When LiCo$_2$Zr$_2$ (space group Immm) is calculated with MS2, the computed E$_g$ is 0.00 eV.

We ran OFR2 on Al$_2$In$_3$BP$_6$ (space group P3m1) (at 1.5 GPa) and found that its computed E$_g$ is 0.00 eV.

In experiments on unstrained BaSi2 (orthorhombic BaSi2 type, Pnma), the band gap is 1.3 eV (300 K, indirect). We ran HSE06 hybrid DFT on trigonal barium disilicide (space group P$\bar{3}$m1) ((11$\bar{2}$0) in-plane biaxial strain of +1.5%) and found that its computed E$_g$ is 0.00 eV.

We ran HSE12 on K2BaMnV2O8 (space group P-3m1) (+1% biaxial strain in the (11-20) plane) and found that its computed E$_g$ is 4.51 eV.

When SnZr$_4$C$_2$Se (space group P$\bar{6}$m2) (-2.25% (0001) biaxial strain, out-of-plane dimension fixed) is calculated with HSE06 hybrid DFT, the computed E$_g$ is 0.00 eV.

When Ta$_2$Ba$_4$O$_9$ (space group P6$_3$/m) (at 4 GPa) is calculated with HSE06 hybrid DFT, the computed E$_g$ is 5.37 eV.

We ran HSE06 hybrid DFT on Sb$_4$Te$_4$Se$_3$S (space group P1) and found that its computed E$_g$ is 0.00 eV.

We ran DFT (PBEsol) on Sn$_2$Ga$_6$Cu$_3$Ca$_3$Si (space group C2) and found that its computed E$_g$ is 0.00 eV.

When SnY$_2$GeO$_7$ (space group Cm) is calculated with r2SCANh, the computed E$_g$ is 5.03 eV.

When CuNCO (space group Cm) (+1.2% uniaxial strain parallel to [010]) is calculated with HSE06 hybrid DFT, the computed E$_g$ is 3.95 eV.

When Pb2Sn6Se7S (space group Cm) (+2% biaxial strain in the (010) plane, other dimensions held) is calculated with r2SCAN+rVV10, the computed E$_g$ is 0.69 eV.

When unstrained HgTe (zincblende, F-43m) is measured, the band gap is 0.0 eV (298 K, zero-gap, direct). We ran DFT (PBEsol) on HgTe (space group P3221) (-3.6% uniaxial strain along [0001], other dimensions held) and found that its computed E$_g$ is 0.40 eV.

When Zr$_3$GeP (space group P1) (Cm chemical order, 38% hetero-pairs) is calculated with HSE06 hybrid DFT, the computed E$_g$ is 0.00 eV.

Experiment gives YTaN2O (alloy, Pnma) at ambient pressure a band gap of 2.1 eV (diffuse reflectance). When YTaN2O (space group P4mm) (at 2.5 GPa) is calculated with HSE06 hybrid DFT, the computed E$_g$ is 1.97 eV.

We ran AM05 on AlGa$_4$AsP$_4$ (space group Imm2) (sheared by +4.5% between the [100] and [010] axes) and found that its computed E$_g$ is 1.25 eV.

When Sn$_5$Ag$_2$ (space group C2/m) (at the lattice parameters of Ag$_2$In$_5$) is calculated with OFR2, the computed E$_g$ is 0.00 eV.

When Al$_4$Ga$_3$In$_3$P$_6$Sb$_4$ (space group Cm) is calculated with HSE06 hybrid DFT, the computed E$_g$ is 0.26 eV.

When Fe$_6$PtCo (space group P$\bar{6}$m2) is calculated with TM (remark: not the ground state), the computed E$_g$ is 0.00 eV.

We ran OFR2 on NiCoP (space group P4/nmm) ((100) in-plane biaxial strain of -3%) and found that its computed E$_g$ is 0.00 eV.

When SnInAg (space group C2/m) (-2% uniaxial strain parallel to [001]) is calculated with r2SCAN+SOC, the computed E$_g$ is 0.00 eV.

We ran evGW0@r2SCAN on YInPb2O7 (space group Imma) (on the lattice of YInRu2O7) and found that its computed E$_g$ is 2.30 eV.

When Sn$_2$Ca$_2$SeS$_3$ (space group I4/mmm) is calculated with mTASK (remark: doubtful: so small a gap may close between the k-points), the computed E$_g$ is 0.08 eV.

We ran HSE12 on CoRhMnSi (space group F$\bar{4}$3m) and found that its computed E$_g$ is 0.00 eV.

We ran DFT (PBEsol) on Sn$_6$C$_5$Si$_5$ (space group P3m1) and found that its computed E$_g$ is 0.00 eV.